{"formula": "C8H24AsGaSi2", "sg": "P-1", "xc": "r2SCAN+rVV10 shifted to the HSE06 gap", "refractive index in the long-wavelength limit": 1.72, "ε_∞": 2.96, "index of refraction at 589 nm": 1.75, "double refraction at long wavelengths": 0.041, "refractive-index anisotropy at 589 nm": 0.048, "Abbe number V_d": 31}
{"formula": "AlB2-type B2Y", "xc": "r2SCAN", "shear elastic modulus [GPa]": 158, "elastic modulus (E) [GPa]": 360, "lateral contraction ratio ν": 0.14, "ρ [g/cm³]": 5.04, "bulk modulus B [GPa]": 167, "universal anisotropy": 0.02, "experiment": "density = 5.05 g/cm³ (AlB2 type, calculated from lattice parameters)"}
{"formula": "O6PdSrW", "sg": "P312", "xc": "r2SCAN", "m_e* in the ab plane [m0]": 2.5, "effective mass of electrons along the crystallographic c axis [m0]": 8.9}
{"formula": "AlIn3Mg12", "sg": "P4/mmm", "xc": "r2SCAN", "ε_1 at 633 nm": -28, "optical dielectric constant (imaginary part, 633 nm)": 16}
{"formula": "As2CaRu2", "sg": "I4/mmm", "xc": "r2SCAN", "ε_1 at 633 nm": 5.7, "optical dielectric constant (imaginary part, 633 nm)": 17}
{"formula": "CoPtSi4", "sg": "P4/mmm", "xc": "r2SCAN", "formation energy from the elements [eV per atom]": -0.4}
{"formula": "CuCrZrS4", "sg": "Imma", "xc": "r2SCAN", "compression modulus [GPa]": 90}
{"formula": "La4OPt2", "sg": "I4/mmm", "xc": "r2SCAN", "DOS(E_F) (with SOC) [per eV per atom]": 0.73, "cohesive energy including spin-orbit coupling [eV per atom]": 5.64}
{"formula": "BaV(PO4)2", "sg": "C2/m", "xc": "r2SCAN+U", "T_N [K]": 2.0, "magnetic transition temperature (MFA) [K]": 11, "θ_CW [K]": -8.0}
{"formula": "AgGa2Mg3Y3", "sg": "P-62m", "xc": "r2SCAN", "Y 4d orbital occupancy per atom": 2.2, "Y 4d-band center vs. E_F (occupied states) [eV]": -1.47, "Ag 4d orbital occupancy per atom": 9.8, "Ag 4d-band center vs. E_F (occupied states) [eV]": -5.28, "Ga 4s orbital occupancy per atom": 1.3, "Ga 4s-band center vs. E_F (occupied states) [eV]": -6.11}
{"formula": "CrO4Os", "sg": "Cmmm", "xc": "r2SCAN+U", "total magnetic moment per atom [μ_B/atom]": 0.0}
{"formula": "Ca2MnIr3Ga4", "sg": "P-4m2", "xc": "r2SCAN", "V_zz(Ca) [×10²¹ V/m²]": 1.95, "asymmetry parameter of the electric field gradient at Ca": 0.11, "magnitude of the Ca quadrupole coupling constant [MHz]": 1.93, "highest Ca NQR frequency [MHz]": 0.413, "V_zz(Mn) [×10²¹ V/m²]": 5.36, "asymmetry parameter of the electric field gradient at Mn": 0.23}
{"formula": "AcO6PbPu", "sg": "P-31c", "xc": "r2SCAN+U", "total magnetic moment per atom [μ_B/atom]": 0.0}
{"formula": "α-Mg2O7V2", "xc": "r2SCAN shifted to the HSE06 gap", "refractive index at 589 nm in a direction 37° from the a axis": 2.01, "n at 589 nm along the indicatrix axis 48° from the crystallographic c axis": 2.06, "index of refraction for b-polarized light (589 nm)": 2.08}
{"formula": "magnesite (MgCO3)", "sg": "R-3c", "xc": "r2SCAN", "shear elastic modulus [GPa]": 71.7, "elastic modulus (E) [GPa]": 179, "lateral contraction ratio ν": 0.25, "ρ [g/cm³]": 3.02, "bulk modulus B [GPa]": 113, "universal anisotropy": 0.73, "experiment": "shear modulus = 68 GPa (magnesite), Young's modulus = 169.7 GPa (magnesite), Poisson's ratio = 0.247 (magnesite), density = 3 g/cm³ (magnesite), bulk modulus = 114 GPa (Voigt-Reuss-Hill average of ultrasonic constants)"}
{"formula": "BaNpO8P2", "sg": "C2/c", "xc": "HSE06", "theoretical E_gap [eV]": 3.9}